First-principles data

At the DFT (r2SCAN) level, WOI4 [I4/m] shows a volume per atom of 33 Å3/atom.
According to DFT (r2SCAN), Al2CrV [Fm-3m] has a volume per atom of 15 Å3/atom.
According to HSE06+D3, Bi2SrO4 [C2/m] has a volume per atom of 17 Å3/atom.
According to DFT-PBEsol, bismuth phosphide (BiP) [C2/m] has a volume per atom of 28 Å3/atom.
At the DFT (LDA) level, LaOTe [P4/nmm] shows a volume per atom of 22 Å3/atom.
At the r2SCAN+rVV10 level, Sb2TeSe2 [R-3m] shows a volume per atom of 29 Å3/atom. When Sb2TeSe2 (R3m) is measured, the volume is 28.79 Å³/atom (diffraction).
At the DFT (r2SCAN) level, Na2AgAl4Si2 [P4/nmm] shows a volume per atom of 20 Å3/atom.
According to DFT (r2SCAN), GeN [Cmc21] has a volume per atom of 15 Å3/atom.
According to hybrid DFT (HSE06), trirutile Al2TeO6 has a volume per atom of 10 Å3/atom.
At the DFT (r2SCAN) level, Ga22O5Se23 [Cm] shows a volume per atom of 24 Å3/atom.
According to DFT (r2SCAN), ZrSnO4 [P2/c] has a volume per atom of 12 Å3/atom.
At the r2SCAN+D4 level, Ir6HfLuTe4 [P-3m1] shows a volume per atom of 20 Å3/atom.
According to DFT (r2SCAN), Hf2CaN3 [P-3m1] has a volume per atom of 12 Å3/atom.
At the DFT (r2SCAN) level, Ag2MgF8 [P4/mcc] shows a volume per atom of 13 Å3/atom.
At the DFT (r2SCAN) level, K2Sn2Se3 [I213] shows a volume per atom of 36 Å3/atom.
At the PBE0 level, RaF2 [Fm-3m] shows a volume per atom of 22 Å3/atom. As measured, it has a volume of 21.65 Å³/atom (diffraction).
According to DFT (r2SCAN), Ta2HfN [P4/nmm] has a volume per atom of 15 Å3/atom.
According to r2SCAN+rVV10, LaSr2Ge3O9 [P-3m1] has a volume per atom of 12 Å3/atom.
At the DFT (r2SCAN) level, Li5Zn2Ni3In5O15 [C2] shows a volume per atom of 10 Å3/atom.
According to DFT (r2SCAN), magnesium oxide (MgO) [P63/mmc] has a volume per atom of 9 Å3/atom. Measurements on MgO (Fm-3m) find a volume of 9.34 Å³/atom (diffraction).
According to r2SCAN+rVV10, ZrNi2Be3 [P6/mmm] has a volume per atom of 11 Å3/atom.
According to DFT-PBEsol, Sn2CdCu5Te4Se4 [P-42m] has a volume per atom of 25 Å3/atom.
At the DFT (r2SCAN) level, V3N2 [R-3c] shows a volume per atom of 10 Å3/atom.
At the DFT (r2SCAN) level, SnY2S4 [R-3m] shows a volume per atom of 26 Å3/atom.